Simulation summary

VGeAs in I4mm, no. 107 by PBEsol -> N(E) within ~0.2 eV of EF 0.567 states/eV per atom, mean Fermi speed 3.515 10⁵ m/s, shear modulus (VRH average) 105.5 GPa, VRH Young's modulus 253.1 GPa, elastic stiffness constant C11 265.5 GPa, elastic stiffness constant C12 94.38 GPa
PbCoTi2 in F-43m, no. 216, cell parameters taken from Ti2CoAl by PBEsol -> N(E) within ~0.2 eV of EF 0.568 states/eV per atom, mean Fermi speed 1.652 10⁵ m/s, degree of spin polarisation around EF -4.21 %, highest spin magnetic moment among all atomic sites 1.421 μB
Ti2N in R-3m, no. 166 by LDA -> N(E) within ~0.2 eV of EF 0.769 states/eV per atom, mean Fermi speed 3.175 10⁵ m/s
ZrNbCGe in P-6m2, no. 187 by TM -> N(E) within ~0.2 eV of EF 0.569 states/eV per atom
GaIrHfMg in F-43m, no. 216 by HSE06 -> N(E) within ~0.2 eV of EF 0.318 states/eV per atom, mean Fermi speed 5.371 10⁵ m/s
B3GaP4 in P3m1, no. 156 by r2SCAN+D4+SOC -> N(E) within ~0.2 eV of EF 0.065 states/eV per atom
Zn2Ni3La in Cmmm, no. 65 by HSE06 -> N(E) within ~0.2 eV of EF 0.470 states/eV per atom
Pt3Au5 in P4/mmm, no. 123 by r²SCAN -> N(E) within ~0.2 eV of EF 0.463 states/eV per atom
CuAuCa2P2 in P-6m2, no. 187, ε_biax = -0.5% in the (10-10) plane by v2-sregTM -> N(E) within ~0.2 eV of EF 0.203 states/eV per atom
MgScNi in I4mm by HSE06 -> N(E) within ~0.2 eV of EF 0.365 states/eV per atom, mean Fermi speed 6.713 10⁵ m/s
FeSi-type CrGe by PBEsol+SOC -> N(E) within ~0.2 eV of EF 0.972 states/eV per atom, highest spin magnetic moment among all atomic sites 0.771 μB, largest orbital moment magnitude on any atom 0.007 μB
Zr4Nb2B3C in C2, no. 5 by WC -> N(E) within ~0.2 eV of EF 0.701 states/eV per atom
Sc2RuPt in P4/mmm, +1% biaxial strain in the (100) plane by HSE06 (remark: doubtful) -> N(E) within ~0.2 eV of EF 0.182 states/eV per atom, mean Fermi speed 6.829 10⁵ m/s
GaGePb in R-3m, no. 166 by PBEsol+D3(BJ) -> N(E) within ~0.2 eV of EF 0.333 states/eV per atom
AgCaO2 in P4/mmm, no. 123 by r²SCAN -> N(E) within ~0.2 eV of EF 0.150 states/eV per atom, mean Fermi speed 8.333 10⁵ m/s
Co2TaB4 in Immm, no. 71 by optB88-vdW -> N(E) within ~0.2 eV of EF 0.294 states/eV per atom
BaLa2Pt in R3m, on the lattice of BaLa2Co by r²SCAN -> N(E) within ~0.2 eV of EF 1.225 states/eV per atom, mean Fermi speed 1.993 10⁵ m/s
NiAg2GeS4 in I-4, no. 82 by PBEsol -> N(E) within ~0.2 eV of EF 0.661 states/eV per atom, degree of spin polarisation around EF -17.86 %, highest spin magnetic moment among all atomic sites 0.709 μB
ZnPtBa in P63/mmc, no. 194 by SCAN (remark: doubtful) -> N(E) within ~0.2 eV of EF 0.457 states/eV per atom
MoGe2 in Fddd, no. 70, cell parameters taken from TiGe2 by PBEsol -> N(E) within ~0.2 eV of EF 0.273 states/eV per atom, isotropically averaged Drude plasma energy 1.567 eV, bulk resistivity × MFP, directional mean 62.92 10⁻¹⁶ Ω m²
AuMgBa in P-6m2, no. 187 by LDA -> N(E) within ~0.2 eV of EF 0.625 states/eV per atom, mean Fermi speed 5.309 10⁵ m/s
Ni3Sb in Pm-3m, no. 221 by PBEsol -> N(E) within ~0.2 eV of EF 0.898 states/eV per atom, mean Fermi speed 2.697 10⁵ m/s
Ga2CrSe4 in P-3m1, no. 164, cell parameters taken from CrGa2S4 by r2SCAN+rVV10 -> N(E) within ~0.2 eV of EF 0.396 states/eV per atom, degree of spin polarisation around EF 69.61 %, highest spin magnetic moment among all atomic sites 3.406 μB
InFeMn2 in P4/mmm, no. 123 by HSE06 (remark: doubtful: this method may have relaxed the cell to another structure than the given one) -> N(E) within ~0.2 eV of EF 0.271 states/eV per atom, degree of spin polarisation around EF -11.11 %, shear modulus (VRH average) 49.97 GPa, VRH Young's modulus 124.6 GPa, elastic stiffness constant C11 126.4 GPa, elastic stiffness constant C12 45.45 GPa
Al2Zn2Y in I4/mmm, no. 139 by WC -> N(E) within ~0.2 eV of EF 0.265 states/eV per atom
Ag2CuPt in P4mm, no. 99 by r2SCAN+SOC -> N(E) within ~0.2 eV of EF 0.368 states/eV per atom, mean Fermi speed 7.726 10⁵ m/s
Rh2ZrSc in Fm-3m, no. 225 by SG4 -> N(E) within ~0.2 eV of EF 0.786 states/eV per atom, mean Fermi speed 4.239 10⁵ m/s, isotropically averaged Drude plasma energy 5.503 eV, bulk resistivity × MFP, directional mean 8.385 10⁻¹⁶ Ω m²
LaCuO3 in R-3c, +2.4% uniaxial strain along [0001], other dimensions held by AM05 -> N(E) within ~0.2 eV of EF 0.284 states/eV per atom
Fe3Ge in Pm-3m, no. 221, ε_biax = -1.6% in the (001) plane by mBEEF -> N(E) within ~0.2 eV of EF 0.514 states/eV per atom, mean Fermi speed 4.339 10⁵ m/s, degree of spin polarisation around EF 4.65 %, highest spin magnetic moment among all atomic sites 2.561 μB, E_strain 2.423 meV/atom, mean in-plane stress (negative in compression) -2.748 GPa [experiment: unstrained Fe3Ge (Pm-3m): ordered moment = 2.2 μB (for Fe, by magnetisation measurements)]
Al2TaTi3C2 in P3m1, no. 156 by WC -> N(E) within ~0.2 eV of EF 0.371 states/eV per atom
Co2NbB4 in Immm, no. 71 by HSE06 -> N(E) within ~0.2 eV of EF 0.187 states/eV per atom
Ca2AuMg in P4/mmm by optPBE-vdW -> N(E) within ~0.2 eV of EF 0.833 states/eV per atom, mean Fermi speed 4.696 10⁵ m/s